Calculated properties

crystal, space group, case, method, remark, result, experimental value
zinc-blende CdTe, F-43m, "neutral Cd vacancy, 32-atom cell, Te-rich", PBE+D4, doubtful: it includes the strain energy of another functional's geometry, energy of formation 1.68 eV, -
(001)-oriented Co3Fe surface, P2/m, 8.1-Å-thick slab, GGA-PBE, doubtful: it includes the strain energy of another functional's geometry, surface energy σ 2.18 J m-2, -
(11-20)-oriented AlInO4Zn surface, R3m, 4.9-Å-thick slab, GGA-PBE, -, VBM depth below vacuum 5.71 eV, -
As2CoNiSi2, R3m, "neutral Vac_As defect (next to 3 Co, 1 Ni and 6 Si), relative to the pure elements, supercell of 24 atoms", r²SCAN+rVV10, doubtful: it includes the strain energy of another functional's geometry, energy of formation 1.33 eV, -
ordered CdS0.2Se0.4Te0.4, R3m, -, GGA-PBE, -, lowest zone-center optical phonon frequency (negative if imaginary) 22.23 cm-1, -
ordered Sr0.5Ca0.5CuO2, P4/mmm, "neutral Vac_Ca defect, supercell of 32 atoms", GGA-PBEsol, -, electronic density of states near the Fermi level (within about 0.4 eV) 0.355 states/eV per atom, -
(0001)-oriented trigonal tellurium surface, -, 15.9-Å-thick slab, LDA, -, WF 4.63 eV, "Te (hexagonal, P3121): work function = 4.95 eV"
ordered Hf0.5Zr0.5O2, Pc, -, GGA-PBE, -, atomic volume 11.9 Å³/atom, -
PdAg2, Immm, "(001) surface, 8.6 Å film", revPBE, doubtful: it includes the strain energy of another functional's geometry, surface energy σ 0.79 J m-2, -
Ba2N2C2S2ICl, Pm, -, GLLB-SC, doubtful, directionally averaged hole effective mass (harmonic mean) 1.990 mₑ, -
gallium monoarsenide (GaAs), -, "(110)-oriented surface, 4.0-Å-thick slab", HSE06@PBE, -, computed E_gap 2.18 eV, "bulk GaAs (sphalerite, F-43m): band gap = 1.43 eV (at Γ)"
SSeTeZn3, P3m1, "neutral S_Se defect, supercell of 24 atoms", PBE+D3, -, computed largest energy gap near the Fermi level 0.339 eV; computed energy separation between the highest filled and lowest empty states 0.339 eV, -
(100)-oriented Cu6Ni surface, C2/m, 4.2-Å-thick slab, MS2, "doubtful: the k-mesh, or the interpolation on it, may be too coarse", electronic density of states near the Fermi level (within about 0.2 eV) 0.483 states/eV per atom, -
GaO6Sc3, R3, -, GGA-PBEsol, -, ΔHf -3.12 eV/atom, -
Bi2Se2Te, -, "neutral Se_Te defect in a sheet, supercell of 35 atoms", HSE, -, computed largest energy gap near the Fermi level 1.493 eV; computed energy separation between the highest filled and lowest empty states 1.493 eV, -
Bi2InSbSe3Te3, -, "neutral Se_Te defect (next to 1 Bi and 2 In) in a sheet, supercell of 20 atoms", PBE+D3, doubtful, conduction band minimum below the vacuum level 4.77 eV, -
ordered InGaMg0.5Cd0.5O4, Pm, -, GGA-PBE, -, directionally averaged hole effective mass (harmonic mean) 1.895 mₑ, -
SSb2Te2, R3m, "sheet, 2-layer", PBEsol+D3(BJ), doubtful, conduction band minimum below the vacuum level 3.76 eV, -
(100)-oriented FeMoP surface, Pnma, 8.8-Å-thick slab, GGA-PBE, doubtful, electronic density of states near the Fermi level (within about 0.2 eV) 1.085 states/eV per atom, -
rock-salt MgS, Fm-3m, "(001) surface, 15.7 Å film", MACE-MPA-0+D3(BJ) (machine-learned potential), -, surface energy σ 0.71 J m-2, -
Pb2SSe, R-3m, -, HSE06@PBE, -, computed largest energy gap near the Fermi level 0.798 eV; computed energy separation between the highest filled and lowest empty states 0.798 eV, "PbS0.5Se0.5 (alloy, Fm-3m): band gap = 0.33 eV (300 K)"
TaNb3N4, Imm2, -, GGA-PBEsol, -, atomic volume 10.6 Å³/atom, -
B2NP, R3m, -, PET-OMat-S (machine-learned potential), -, polycrystalline shear modulus in the Voigt-Reuss-Hill approximation 186.4 GPa; E_VRH 434.3 GPa; C11 431.1 GPa; C12 83.29 GPa; C13 87.01 GPa; C33 587.5 GPa, -
(100)-oriented Si2Sn surface, I41/amd, H-terminated 6.1 Å slab, RPBE, -, VBM depth below vacuum 4.37 eV, -
ordered W0.5Mo0.5Te0.75S0.25Se, Pm, -, r²SCAN+D3(BJ), -, conduction-band effective mass 0.63 mₑ, -
zincblende magnesium selenide, -, -, GGA-PBE, -, ⟨ε∞⟩ 4.645; long-wavelength refractive index n∞ averaged over polarisation directions 2.155; Δn (ne − no) 0.000, "MgSe (phase not stated): refractive index = 2.42 (at 589 nm); MgSe (rock-salt, Fm-3m): electronic permittivity = 5.95"
Ta2PdS6, C2/m, -, PET-OMat-S (machine-learned potential), doubtful: it includes the strain energy of another functional's geometry, ΔHf -0.84 eV/atom, -
silver monochloride (AgCl), R-3m, -3% biaxial strain in the (111) plane, GGA-PBE, -, unit-cell parameter a 3.845 angstrom; lattice constant c 10.14 angstrom, -
defect chalcopyrite CdGa2Te4, I-4, "neutral Cd vacancy, 35-atom cell", PBE+D3(BJ), doubtful, total magnetic moment per cell 0.247 μ_B; max. atomic spin moment ms 0.053 μ_B, -
BiInSe3, R3m, -, PBE+D3(BJ), -, unit-cell parameter a 4.053 angstrom; lattice constant c 27.93 angstrom; density ρ 7.028 g/cc; average nearest-neighbor distance 2.794 angstrom; mean interlayer d-spacing 9.311 angstrom, -
ordered Ta0.5Nb0.5N, -, "(10-10) film, ca. 10 Å thick, outermost nitrogen exchanged for phosphorus", GGA-PBEsol, -, computed E_gap 0.00 eV, -
ordered Ge0.3Si0.7, Cm, "Ga_Ge defect (site 1 of 3), substituted fraction x = 1/9", GGA-PBEsol, -, ΔE_sub 0.54 eV, -